DFT results

HSE06+D3 run on C9H9NO2 [P-1, #2] finished: computed lowest direct bandgap = 4.099 eV
r²SCAN run on Pt5CoAl4 [P4/mmm] finished: volume = 14.2 A^3/atom
MACE-MPA-0 (machine-learned potential) run on LaScOTe2 [P4/nmm, #129] finished: bulk modulus K = 51 GPa
r²SCAN run on WCo5 [P-62m] (remark: doubtful: it includes the strain energy of another functional's geometry) finished: formation energy from the elements = 0.16 eV per atom
r2SCAN+rVV10 run on NaCuCdS2 [P3m1, #156], P = 3 GPa finished: computed VBM–CBM gap = 0.61 eV
HSE06 run on EuSrTi2O6 [I-42m, #121], P = 2 GPa finished: magnetic moment per atom = 0.70 Bohr magnetons per atom
vdW-DF run on HfCoNiSi3 [R3m, #160], (0001)-plane biaxial strain: +1.5% finished: electronic density of states near the Fermi level (within about 0.2 eV) = 0.367 states/eV per atom
r²SCAN run on Sc4S3 [Cmmm, #65], (001)-plane biaxial strain: -3% finished: volume = 18.5 A^3/atom
HSE12s run on BaCa2NP [P4/mmm, #123], P = 4.5 GPa finished: volume = 22.9 A^3/atom
PET-OMat-S (machine-learned potential) run on WTa3Co7Cu [P3m1] (remark: without LO-TO splitting) finished: highest phonon wavenumber at q = 0 (without LO–TO splitting) = 367 cm⁻¹
PBEsol+DMFT run on MgNi2O3 [Immm, #71] finished: computed VBM–CBM gap = 4.82 eV
r²SCAN run on AlGeTaO6 [P42nm, #102] finished: formation energy from the elements = -2.75 eV per atom
TASK run on KSrSb [P4/nmm] finished: computed VBM–CBM gap = 2.90 eV
r²SCAN run on MgCd2Zn3Te6 [Cm, #8], -2.25% (010) biaxial strain, out-of-plane dimension fixed finished: reciprocal of the direction-averaged inverse hole effective mass = 0.284 m_e, strain energy per atom = 11.34 meV atom⁻¹, average in-plane stress (tensile positive) = -2.546 GPa
r²SCAN run on CoPt2Pd5 [I4/mmm, #139] (remark: doubtful) finished: electronic density of states near the Fermi level (within about 0.2 eV) = 1.191 states/eV per atom, electron spin polarization in an energy window around EF = -36.19 %
PBEsol run on ordered AgIn0.5Al0.5STe0.5Se0.5 [P1, #1] finished: volume = 25.1 A^3/atom
PET-MAD-S 1.6 (machine-learned potential) run on VMoN2 [Pmm2, #25] finished: volume = 9.3 A^3/atom
LDA run on AlGa5N5As [P3m1] finished: computed VBM–CBM gap = 0.00 eV
r²SCAN run on In4BAs3Sb2 [Cm], -1% biaxial strain in the (001) plane finished: strain energy per atom = 1.887 meV atom⁻¹, average in-plane stress (tensile positive) = -1.066 GPa
r²SCAN run on C [I4/mmm, #139] finished: electronic density of states near the Fermi level (within about 0.2 eV) = 0.374 states/eV per atom, average Fermi velocity = 8.553 10⁵ m/s
r²SCAN run on Sb3AlN2As2 [P3m1, #156] finished: crystal density = 5.049 g cm⁻³, mean nearest-neighbour (NN) spacing = 2.311 angstrom, a-axis length = 3.665 angstrom, c = 16.11 angstrom
PBEsol run on InAs4Al2N7 [R3m, #160] finished: volume = 14.5 A^3/atom
r2SCAN+D3(BJ) run on C16H4Cl4N4 [P-1, #2] (remark: doubtful) finished: conduction-band effective mass = 4.12 m_e
r²SCAN run on chalcopyrite AgAlTe2, (100)-plane biaxial strain: -3% finished: volume = 29.9 A^3/atom; vs experimental value: unstrained AgAlTe2 (I-42d): volume = 29.31 Å³/atom (diffraction)